r²SCAN gives Ru$_2$GaGe (P2$_1$, no. 4) a computed E$_{gap}$ of 0.00 eV.
r²SCAN gives RhSn$_2$ (Cmce, no. 64) an atomic volume of 20.5 Å³ per atom. As measured, RhSn2 (I4/mcm) has a volume of 19.37 Å³/atom (diffraction).
r²SCAN predicts that YIr$_2$B$_2$C (I4/mmm, no. 139) has a computed E$_{gap}$ of 0.00 eV.
r²SCAN gives a (111)-oriented surface of AgSe (Fm-3m, no. 225) a surface energy σ of 0.46 J/m2.
r²SCAN gives Pr$_3$Pd$_6$Ga$_2$ (Fmm2, no. 42) an atomic volume of 20.3 Å³ per atom.
GGA-PBEsol gives CsBaInTe$_3$ (Cmcm, no. 63) (compare: mixture) a band gap calculated with the PBEsol functional of 0.72 eV.
r2SCAN+rVV10 gives Sr$_2$PCl (Fd-3m, no. 227) an atomic volume of 29.6 Å³ per atom.
r²SCAN predicts that Ra$_2$PdAu (Fm-3m, no. 225) has a formation energy per atom of -0.54 eV atom⁻¹.
r²SCAN gives the (10-1) surface of Mg3Al2O6 (C2/m) an E$_{vac}$ − E$_{VBM}$ of 5.59 eV.
r²SCAN gives Ti$_2$MoBi (I4/mmm, no. 139) a formation energy per atom of -0.06 eV atom⁻¹.
r²SCAN gives NpNSe (P4/nmm, no. 129) a density of 10.66 g/cm^3, an energy relative to the most stable decomposition products of 74 meV per atom, a cohesive energy per atom of 5.38 eV atom⁻¹ and a DOS at the Fermi level of 0.26 per eV per atom.
HSE06, with the vacuum from r2SCAN+rVV10 gives a (0001)-oriented surface of Tl$_2$SrXeS$_2$ (R-3m, no. 166) a HSE06 ionization potential of 4.78 eV and an electron affinity (EA) from the HSE06 hybrid functional of 1.99 eV.
r²SCAN predicts that Ba4Ta2O9 (P-6) has a magnetic moment of 0.00 μB per atom.
r²SCAN gives KNaLu$_2$O$_4$ (R-3m, no. 166) a hydrogenic donor binding energy of 45.89 meV, an orbit radius of a donor electron in the hydrogenic model of 11.7 Å and a static relative permittivity ε$_r$ screening a point charge of 13.3.
r²SCAN predicts that BaIr$_2$ (Fd-3m, no. 227) has an atomic volume of 20.4 Å³ per atom.
r2SCAN+rVV10, with faces that PET-OMat relaxed and DFT didn't predicts that B2 LiMg (face: (1 0 0)) has an E$_{form}$ (5 nm NP, MLFF-only slab relaxation) of 0.046 eV atom⁻¹.
r2SCAN+rVV10 predicts that vacancy-ordered double perovskite rubidium hexaiodoplatinate(IV) has a magnetic moment of 0.00 μB per atom.
r2SCAN+U, scaled to measurement predicts that CaTi(BO$_3$)$_2$ (R-3, no. 148) has a Mn²⁺ luminescence energy from r2SCAN+U of 2.23 eV.
r²SCAN gives PrNiP (P63/mmc) a density of 6.88 g/cm^3, an energy relative to the most stable decomposition products of -57 meV per atom and a DOS at the Fermi level of 0.53 per eV per atom.
r²SCAN gives PdAgSn$_2$ (P-3m1, no. 164) a formation energy per atom of -0.21 eV atom⁻¹.
r²SCAN predicts that interstitial H in NpAl2 (Fd-3m) has a binding energy of a single interstitial H atom of -0.11 eV, a relaxation volume of one H interstitial of 4.1 Å3 and a Δμ$_{tot}$ of the cell upon incorporation of a single H atom of 0.20 Bohr magnetons.
r²SCAN gives L12 ScPd$_3$ (Pm-3m, no. 221) a density of 9.63 g/cm^3, an energy relative to the most stable decomposition products of -56 meV per atom, a cohesive energy per atom of 4.94 eV atom⁻¹ and a DOS at the Fermi level of 0.62 per eV per atom.
r²SCAN predicts that Ni$_7$Pb$_4$As$_6$ (R-3m, no. 166) has a magnetic moment of 0.00 μB per atom.
r²SCAN predicts that DyNi2Sb2 (dysprosium nickel antimonide) (P4/nmm) (remark: 4f moments left out) has a magnetic moment of 0.00 μB per atom.